Calculated properties

AM05 run on BaRhF6 [#166] (remark: doubtful: the smearing may have much effect on the result) finished: near-EF spin polarization = -91.47 %, maximum atom-resolved spin moment = 0.591 μB
BEEF-vdW run on AcMnTeO6 [#163] finished: near-EF spin polarization = 95.82 %, maximum atom-resolved spin moment = 3.678 μB, configurational energy (P312 ordering taken as zero) = 1.003 meV/atom
DFT-PBEsol run on YbMn2Ge2 [#139], under biaxial strain of -1.6% in the (001) plane (remark: not the ground state; 4f moments left out) finished: near-EF spin polarization = -14.51 %, maximum atom-resolved spin moment = 2.040 μB, elastic strain energy = 4.501 meV/atom, mean biaxial stress (tension positive) = -2.416 GPa; vs measured: YbMn2Ge2 (I4/mmm): ordered moment = 3.03 μB (for Mn, at 10 K, by neutron diffraction, on a powder)
DFT (LDA) run on PtSn2V2S10 [#164] finished: near-EF spin polarization = 64.01 %, maximum atom-resolved spin moment = 1.059 μB
r2SCAN+D3(BJ) run on VTiMoS6 [P3m1] finished: near-EF spin polarization = -22.04 %, maximum atom-resolved spin moment = 0.991 μB
DFT-PBEsol run on FeMnNi3 [#63] finished: near-EF spin polarization = -46.03 %, maximum atom-resolved spin moment = 3.122 μB
DFT (r2SCAN) run on NiTi [#157], +1% uniaxial deformation along [0001] finished: near-EF spin polarization = 21.72 %, maximum atom-resolved spin moment = 0.351 μB
WC run on KReF6 [#225], +1% uniaxial deformation along [110] finished: near-EF spin polarization = 100 %, maximum atom-resolved spin moment = 1.367 μB